AgTaF6 [P42/mcm] by mBEEF => volume 15.4 Å³/atom [measured: volume = 14.98 Å³/atom (diffraction)]
monoclinic BS3Y [C2/m, No. 12], +0.75% biaxial strain parallel to (001) by r2SCAN => volume 18.3 Å³/atom
monoclinic B3Mo [C2/m, No. 12] by HSE06 => volume 8.4 Å³/atom
Li2ZrF6 [P-31m] by DD-PBE0 => calculated band gap 11.86 eV
BaCu2AlS4 [I-42m] by PBEsol => elastic Debye temperature 282.7 K
trigonal CSi5 [P3m1, No. 156] by Tersoff (force field) => lowest optical phonon at the zone centre (negative if imaginary) 128.2 cm⁻¹
rhombohedral Ag2Li2P2Sr [R-3m, No. 166] by PBEsol+D3(BJ) (remark: doubtful: the gap is so narrow that the bands may be inverted) => electron effective mass 0.32 m_e
monoclinic GeIn2S6Si [Cm, No. 8] by LDA => volume 21.2 Å³/atom
tetragonal NbNi2Ti3 [P4/mmm, No. 123] by LDA => density of states within about 0.2 eV of the Fermi level 1.284 states/eV per atom
tetragonal BCaN2Na [I-4m2, No. 119] by LDA => formation energy -1.08 eV/atom
trigonal Br6TiV [P-31m, No. 162], at the lattice parameters of HfVBr6 by HISS => calculated band gap 2.07 eV
Sr2HgO3 [R-3m] by PET-OMat-S+D3(BJ) (machine-learned potential) => elastic constant C11 80.20 GPa, elastic constant C12 56.51 GPa, elastic constant C13 51.35 GPa, elastic constant C33 180.6 GPa, elastic constant C44 -247.3 GPa
rhombohedral CdSe2Te3Zn4 [R3m, No. 160], at the lattice parameters of CdZn4S2Te3 by SevenNet-l3i5 (machine-learned potential) (remark: without LO-TO splitting) => highest zone-center phonon 213 cm-1
monoclinic GeMg2N4Sn [Pc, No. 7] by PBEsol (remark: doubtful: two programs disagree under PBEsol) => formation energy -0.55 eV/atom
tetragonal Ag2Pt [I4/mmm, No. 139] by r2SCAN => density of states within about 0.2 eV of the Fermi level 0.348 states/eV per atom, mean Fermi velocity 9.593 10⁵ m/s, Drude plasma energy (mean over directions) 7.423 eV, Drude plasma energy (in the basal plane) 7.908 eV, Drude plasma energy (along c) 6.344 eV, resistivity times mean free path, ρλ (mean over directions) 9.136 10⁻¹⁶ Ω m²
tetragonal N3Rb [P4/mmm, No. 123], at the lattice parameters of CsN3 by HSE06 => calculated band gap 4.80 eV